First-principles data

Q: What does DFT (LDA) give for ordered Ba$_{0.5}$Sr$_{1.5}$ScNbO$_{6}$ in P4mm (remark: doubtful)?
A: The CBM effective mass is 0.41 m₀.

Task: estimate the SevenNet-l3i5 (machine-learned potential) result for Ag$_{8}$OF$_{3}$ in P-3m1.
Answer: Θ$_{D}$ (elastic) 202.2 K

Q: What does SCAN give for a neutral Rh vacancy (site 1 of 3) in RuRhAl2 in Pm (24-atom cell) (remark: doubtful)?
A: The D(E) averaged from about 0.4 eV below to about 0.4 eV above E$_{F}$ is 0.332 states/eV per atom.

Task: estimate the WC result for the (110) surface plane of zincblende CdS (10.3 Å slab).
Answer: computed lowest direct band-gap energy E$_{dir}$ 1.566 eV
Measurements on bulk CdS (sphalerite, F-43m) find a band gap of 2.42 eV (298 K).

Task: estimate the DFT (PBE) result for a (001) film of AuSn$_{4}$ (thickness of about 10 Å, with substitution of the outermost Sn by Ga).
Answer: E$_{vac}$ − E$_{F}$ 4.04 eV

Q: What does PBE0@PBE give for carbon at the nitrogen position (C$_{N}$) (site 1 of 4) in alpha-Si$_{3}$N$_{4}$ (substituted fraction x = 1/16)?
A: The computed largest spacing between adjacent energy levels near the Fermi level is 3.445 eV, the computed occupied-unoccupied gap is 3.065 eV, the M$_{tot}$ per cell is 1 Bohr magnetons and the highest spin magnetic moment among all atomic sites is 0.229 Bohr magnetons.
As measured, undoped Si3N4 (P31c) has an optical gap of 5.6 eV (powder, diffuse reflectance edge).

Q: What does DFT (PBEsol) give for the (100) surface plane of NiPt in C2/m (13.1 Å slab) (remark: doubtful: it includes the strain energy of another functional's geometry)?
A: The E$_{surf}$ is 2.35 J/m².

Q: What does rev-vdW-DF2 give for MoAl$_{12}$ in Im-3?
A: The D(E) averaged from about 0.4 eV below to about 0.4 eV above E$_{F}$ is 0.319 states/eV per atom.